| Compound | Symmetry | System | experiment | Functional | Calculated direct band gap [eV] |
|---|---|---|---|---|---|
| c-Si | - | (110) facet, H-terminated 3.8 Å slab | bulk Si (Fd-3m): smallest direct gap = 3.4 eV (298 K, at Γ) | DFT-LDA | 2.043 |
| beta-GaAlO3 | C2/m | (100) surface, 17.7 Å film | GaAlO3 (alloy, R-3c): band gap = 6.45 eV (film, XPS energy-loss onset) | HSE06@PBE | 4.764 |
| HfSnS<sub>4</sub> | #12 | ultrathin sheet, number of layers: 1 | - | PW91 | 0.975 |
| PbSnBr4 | C2/m | - | - | PBE0@PBE | 3.673 |